Simulation summary

[HSE06] lithium protactinium titanium sulfide (LiPaTiS₄) (Imma, No. 74): calculated smallest direct gap = 0.42 eV
[r²SCAN] gadolinium lutetium oxide (Gd₅Lu₃O₁₂) (I2₁2₁2₁, No. 24): calculated smallest direct gap = 3.81 eV
[HSE06] KHgRuCl6 (P312): calculated smallest direct gap = 1.86 eV
[HSE06] RaC2O4·H2O (C2/m): calculated smallest direct gap = 5.07 eV, calculated Eg^SOC = 4.90 eV, calculated minimum vertical band gap in the presence of SOC = 5.05 eV
[HSE06] BaSO4 (I41/amd): calculated smallest direct gap = 7.74 eV, calculated Eg^SOC = 7.74 eV
[HSE06] AgIn3Sb2Te2 (P-4m2): calculated smallest direct gap = 0.45 eV, calculated Eg^SOC = 0.22 eV, calculated minimum vertical band gap in the presence of SOC = 0.22 eV
[HSE06] wolframite-type GaTaO₄: calculated smallest direct gap = 5.38 eV, calculated Eg^SOC = 5.17 eV, calculated minimum vertical band gap in the presence of SOC = 5.37 eV [experiment: band gap 4.61 eV (powder, diffuse reflectance)]
[HSE06] calcium silver oxide (CaAg₂O₄) (I4₁/a, No. 88): calculated smallest direct gap = 2.61 eV, calculated Eg^SOC = 2.48 eV
[HSE06] RbCoSbCl₆ (P312, No. 149): calculated smallest direct gap = 3.47 eV, calculated Eg^SOC = 3.45 eV
[HSE06] C₁₃H₁₄FNO₆ (P1̄, No. 2): calculated smallest direct gap = 3.62 eV, calculated Eg^SOC = 3.60 eV
[HSE06] sodium calcium manganese bromide (NaCa₂MnBr₈) (P2/m, No. 10): calculated smallest direct gap = 1.24 eV
[r²SCAN+rVV10] C16H14N2OS2 (C2): calculated smallest direct gap = 2.12 eV
[HSE06] BaCa2F7 (C2/m): calculated smallest direct gap = 1.48 eV
[HSE06] C₁₈H₁₅ClN₄O₂ (P1̄, No. 2): calculated smallest direct gap = 2.17 eV, calculated Eg^SOC = 2.17 eV
[HSE06] cesium gold bromide (CsAuBr₂) (R3̄m, No. 166): calculated smallest direct gap = 5.02 eV, calculated Eg^SOC = 4.19 eV, calculated minimum vertical band gap in the presence of SOC = 4.73 eV
[HSE06] Zn₃AsBr₃ (Pm, No. 6): calculated smallest direct gap = 2.16 eV, calculated Eg^SOC = 2.15 eV
[HSE06] cerium manganese oxide (Ce₄Mn₄O₁₁) (Pm, No. 6): calculated smallest direct gap = 1.85 eV
[r²SCAN+rVV10] cesium potassium bismuth bromide (CsK₂Bi₂Br₉) (P321, No. 150): calculated smallest direct gap = 2.78 eV, calculated Eg^SOC = 1.81 eV
[HSE06] C₉H₂₇Si₃Sn (R32, No. 155): calculated smallest direct gap = 4.76 eV, calculated Eg^SOC = 4.59 eV, calculated minimum vertical band gap in the presence of SOC = 4.69 eV
[HSE06] cubic CsClO4 (F-43m): calculated smallest direct gap = 7.39 eV, calculated Eg^SOC = 7.39 eV
[HSE06] C₁₉H₁₄O₃ (P1̄, No. 2): calculated smallest direct gap = 3.32 eV, calculated Eg^SOC = 3.19 eV
[HSE06] C₁₄H₁₁N₂O₁₁Tb (P1̄, No. 2) (remark: 4f levels left out): calculated smallest direct gap = 3.90 eV
[HSE06] SrMg3SnN4 (I41/a): calculated smallest direct gap = 2.58 eV, calculated Eg^SOC = 2.57 eV, calculated minimum vertical band gap in the presence of SOC = 2.57 eV
[HSE06] CrNpO₄(OH)₂ (P1̄, No. 2): calculated smallest direct gap = 1.94 eV
[r²SCAN+rVV10] C₆Te₂F₁₂ (P2₁/c, No. 14): calculated smallest direct gap = 2.15 eV, calculated Eg^SOC = 2.13 eV
[r²SCAN+rVV10] sodium lithium tin selenide (NaLiSnSe₂) (C2/m, No. 12): calculated smallest direct gap = 1.53 eV, calculated Eg^SOC = 1.49 eV
[HSE06] lead cerium bromide (PbCeBr₆) (R3̄, No. 148): calculated smallest direct gap = 2.10 eV, calculated Eg^SOC = 1.79 eV, calculated minimum vertical band gap in the presence of SOC = 1.92 eV
[HSE06] ZnIn2GeN4 (I-42m): calculated smallest direct gap = 1.54 eV, calculated Eg^SOC = 1.54 eV
[r²SCAN+U+rVV10] Rb₂MoOCl₅ (I4mm, No. 107): calculated smallest direct gap = 2.59 eV
[HSE06] potassium cadmium vanadium chloride (K₂CdVCl₆) (Fm3̄m, No. 225): calculated smallest direct gap = 2.94 eV
[HSE06] C22H22MnN8O6S2 (P-1): calculated smallest direct gap = 2.76 eV
[GW (G0W0 from r²SCAN)] indium molybdenum oxide (InMoO₄) (Cmmm, No. 65): calculated smallest direct gap = 1.68 eV, calculated Eg^SOC = 1.48 eV, absolute energy difference between the majority- and minority-spin VBMs = 1.91 eV, magnitude of the conduction-band-edge exchange splitting = 0.05 eV, Z(VBM) = 0.73, renormalisation factor Z at the conduction-band minimum = 0.73